Simulation summary

Within DFT (r2SCAN), Al2GaP3 [Cmc2_1] is found to have a min. optical phonon freq. at Γ (imag. as negative) of 86.53 cm^-1, an average lattice thermal conductivity at 300 K of 43.92 W/mK and a κl,avg (300 K, no isotope scattering) of 44.81 W/mK.

Within DFT (r2SCAN), Cd2MgS3 [P-3m1] ((0001)-plane biaxial strain: -0.5%) is found to have a min. optical phonon freq. at Γ (imag. as negative) of 78.73 cm^-1, an average lattice thermal conductivity at 300 K of 2.399 W/mK, a κ_lat ⊥ c at 300 K of 2.492 W/mK, a lattice thermal conductivity parallel to c (300 K) of 2.213 W/mK and a κl,avg (300 K, no isotope scattering) of 2.411 W/mK.

Within DFT (r2SCAN), Cd3PI3 [Pm] is found to have a min. optical phonon freq. at Γ (imag. as negative) of 23.85 cm^-1, an orientationally averaged electronic relative permittivity εr,∞ of 5.078 and a long-wavelength refractive index n∞ averaged over polarisation directions of 2.253.

GeO [Imm2] (at 1 GPa) was studied in rVV10, where its min. optical phonon freq. at Γ (imag. as negative) equals 120.2 cm^-1.

C15 Pt2La was studied in vdW-DF3-opt1, where its min. optical phonon freq. at Γ (imag. as negative) equals 52.61 cm^-1.

Within DFT (PBEsol), orthorhombic ZrSrO3 [Pnma] (applied [010]–[100] shear of +6.75%) is found to have a min. optical phonon freq. at Γ (imag. as negative) of 80.48 cm^-1, an orientationally averaged electronic relative permittivity εr,∞ of 4.686 and a long-wavelength refractive index n∞ averaged over polarisation directions of 2.165.

Within DFT (PBEsol), GaSb3N3As [P3m1] is found to have a min. optical phonon freq. at Γ (imag. as negative) of 15.56 cm^-1.

Within PET-OMat-S (machine-learned potential), Bi2S3 [P2_1/m] is found to have a min. optical phonon freq. at Γ (imag. as negative) of 38.67 cm^-1.

Within hybrid DFT (HSE06), PdMoTiHf [F-43m] is found to have a min. optical phonon freq. at Γ (imag. as negative) of 158.0 cm^-1.

Within DFT (r2SCAN), In2O3 [Pbcn] (+1.5% biaxial strain in the (010) plane) is found to have a min. optical phonon freq. at Γ (imag. as negative) of 93.98 cm^-1.

Within DFT (r2SCAN), cubic antiperovskite Ca3GeO [Pm-3m] (+1.5% uniaxial strain along [001], other dimensions held) is found to have a min. optical phonon freq. at Γ (imag. as negative) of 88.21 cm^-1.

TaS2 [R-3m] was studied in r²SCAN+D3(BJ), where its min. optical phonon freq. at Γ (imag. as negative) equals 223.6 cm^-1.

Within DFT (r2SCAN), Mg4AuTl [I422] is found to have a min. optical phonon freq. at Γ (imag. as negative) of 50.49 cm^-1.

Within DFT (r2SCAN), Ni2Pt7 [P-31m] is found to have a min. optical phonon freq. at Γ (imag. as negative) of 63.07 cm^-1.

Na2CaSiSTe3 [Cm] was studied in PET-OMat-S (machine-learned potential), where its min. optical phonon freq. at Γ (imag. as negative) equals 45.74 cm^-1.

LiIO3 [P6_3] was studied in DFT (PBEsol), where its min. optical phonon freq. at Γ (imag. as negative) equals 111.7 cm^-1, its average lattice thermal conductivity at 300 K equals 2.461 W/mK, its κ_lat ⊥ c at 300 K equals 2.354 W/mK, its lattice thermal conductivity parallel to c (300 K) equals 2.675 W/mK and its κl,avg (300 K, no isotope scattering) equals 2.466 W/mK. When LiIO3 (P63) is measured, the thermal conductivity is 0.65 W/(m K) (α, single crystal, along c), the thermal conductivity is 1.27 W/(m K) (in the basal plane, 298 K) and the thermal conductivity is 0.65 W/(m K) (along c, 298 K).

Within DFT (PBEsol), ordered Mg0.2Hg0.8S0.2Te0.8 [Imm2] is found to have a min. optical phonon freq. at Γ (imag. as negative) of 13.88 cm^-1.

Within DFT (PBEsol), Cd2Ni3W [P4/mmm] is found to have a min. optical phonon freq. at Γ (imag. as negative) of 74.07 cm^-1.

Within PET-OMat-S (machine-learned potential), ordered In0.8Ga0.2As0.6Sb0.4 [R3m] (at 1.5 GPa) is found to have a min. optical phonon freq. at Γ (imag. as negative) of 24.45 cm^-1.

Within DFT (LDA), alpha-CO is found to have a min. optical phonon freq. at Γ (imag. as negative) of 32.39 cm^-1.

In6NP5 [P3m1] was studied in DFT (PBEsol), where its min. optical phonon freq. at Γ (imag. as negative) equals 32.52 cm^-1.

Al3Ga3TeSe2S3 [P31m] (+2% (0001) biaxial strain, out-of-plane dimension fixed) was studied in r²SCAN+D3(BJ), where its min. optical phonon freq. at Γ (imag. as negative) equals 69.64 cm^-1.

NaBiSe2 [R-3m] was studied in DFT (PBEsol), where its min. optical phonon freq. at Γ (imag. as negative) equals 77.84 cm^-1.

InNiPd [P4/nmm] (constrained to the PdNiGe lattice) was studied in SevenNet-l3i5 (machine-learned potential), where its min. optical phonon freq. at Γ (imag. as negative) equals 27.39 cm^-1.